cubic Ni3Fe (Fm-3m) by PET-OMat-S (machine-learned potential) => atomic volume 11.1 Å^3/atom [lab value: Ni3Fe (Pm-3m): volume = 11.14 Å³/atom (diffraction)]
fluorite CaF2 by r2SCAN+rVV10 => atomic volume 13.3 Å^3/atom [lab value: volume = 13.58 Å³/atom (diffraction)]